{"formula": "orthorhombic LaTaN₂O", "sg": "Fmmm", "case": "started as Fmmm", "xc": "HSE", "calculated band gap [eV]": 1.60, "measured": "LaTaN2O (perovskite): optical gap = 2.0 eV (powder, from absorption onset wavelength, diffuse reflectance)"}
{"formula": "monoclinic KTlO", "sg": "C2/m", "case": "+1.6% uniaxial strain along [100]", "xc": "N12", "harmonic average of the effective mass of holes over crystal directions [m_0]": 1.720}
{"formula": "lonsdaleite silicon", "xc": "GFN1-xTB (tight binding)", "remark": "doubtful", "CBM effective mass [m_0]": 0.34, "measured": "Si (Fd-3m): electron mass = 0.191 mₑ (the transverse mass)"}
{"formula": "tetragonal Pb₂RuTaO₆", "sg": "P4/mmm", "xc": "SevenNet-0 (machine-learned potential)", "volume per atom [Å^3/atom]": 13.3}
{"formula": "trigonal Li₃CeSb₂", "sg": "P-3m1", "case": "+2.4% shear strain between [11-20] and [1-100]", "xc": "HSE", "max. atomic spin moment m_s [μB]": 0.988}
{"formula": "tetragonal Ta₂NbRu₃", "sg": "P4/mmm", "case": "at 10 GPa", "xc": "GGA-PBEsol", "volume per atom [Å^3/atom]": 15.0}
{"formula": "tetragonal YCdAsO", "sg": "P4/nmm", "xc": "LDA", "remark": "doubtful", "harmonic average of the effective mass of holes over crystal directions [m_0]": 0.255}
{"formula": "rhombohedral Pb₄S₂SeTe", "sg": "R3m", "xc": "r²SCAN", "lattice parameter a [Å]": 4.359, "unit cell dimension c [Å]": 42.66, "density [g/cm3]": 7.804, "mean nearest-neighbour (NN) spacing [Å]": 3.053}
{"formula": "tetragonal RuIn₃", "sg": "P4₂/mnm", "case": "-1.6% uniaxial strain along [100]", "xc": "HSE", "volume per atom [Å^3/atom]": 22.2}
{"formula": "trigonal Au₃In₂", "sg": "P-3m1", "xc": "LDA", "remark": "doubtful: it includes the strain energy of another functional's geometry", "E_f [eV atom⁻¹]": -0.16}
{"formula": "tetragonal Zr₅FeZn₄", "sg": "P4/mmm", "xc": "LDA", "K_0 [GPa]": 134}
{"formula": "cubic NpCo₂", "sg": "Fd-3m", "case": "+1.5% biaxial strain in the (001) plane", "xc": "LDA", "remark": "doubtful", "volume per atom [Å^3/atom]": 12.7, "measured": "unstrained NpCo2 (Fd-3m): volume = 14.56 Å³/atom (diffraction)"}
{"formula": "CsMoSeO6", "sg": "P312", "case": "on the lattice of CsMoTeO6", "xc": "AM05+SOC", "density of states within about 0.2 eV of the Fermi energy [states/eV per atom]": 0.179}
{"formula": "tetragonal SrLi₂Se₂", "sg": "I4₁/amd", "xc": "GW (G0W0 from r2SCAN)", "calculated lowest direct bandgap [eV]": 4.053}
{"formula": "NaV2S2O", "sg": "P4/mmm", "xc": "GGA-PBEsol", "E_f [eV atom⁻¹]": -1.39}
{"formula": "rhombohedral Y₂CoCrO₆", "sg": "R-3", "case": "on the lattice of La2CoCrO6", "xc": "PBEsol+U+SOC", "max. atomic spin moment m_s [μB]": 2.641, "largest orbital moment magnitude on any atom [μB]": 0.025}